Simulation summary

Task: estimate the PW91 result for wurtzite AlN (#186) (ε_biax = +1% in the (10-10) plane, all other strains zero).
Answer: mean electron mass 0.29 m_e

Q: What does AM05 give for rhombohedral LaAlO3 (remark: doubtful: it includes the strain energy of another functional's geometry)?
A: The energy of formation is -3.4 eV/atom.
Measurements on it find a formation enthalpy of -3588 kJ/mol for La2Al2O6, or -3.7185 eV/atom (298 K).

Task: estimate the GGA-PBEsol result for brunogeierite (GeFe2O4) (spin polarisation off) (remark: doubtful).
Answer: density of states within about 0.4 eV of the Fermi level 0.877 states/eV per atom

Q: What does LDA give for CdZn2S3 (#156) (+1.2% equibiaxial strain in (0001))?
A: The energy relative to the unstrained cell is 2.422 meV/atom and the mean in-plane stress, positive in tension is 1.631 GPa.

Task: estimate the HSE03 result for CaCo2O4 (#59).
Answer: theoretical band gap 3.8 eV

Task: estimate the SCAN result for ScZnAlO4 (#160) (-3% equibiaxial strain in (0001)).
Answer: mean electron mass 0.45 m_e

Q: What does GGA-PBEsol give for a sheet of C (+1.2% biaxial strain in its plane) (remark: without LO-TO splitting)?
A: The top optical phonon is 1510 cm-1.

Task: estimate the r²SCAN+rVV10 result for CdCl2-type NiCl2 (+1% equibiaxial strain in (0001)).
Answer: volume 20 Å³/atom
As measured, unstrained NiCl2 (R-3m) has a volume of 20.31 Å³/atom (diffraction).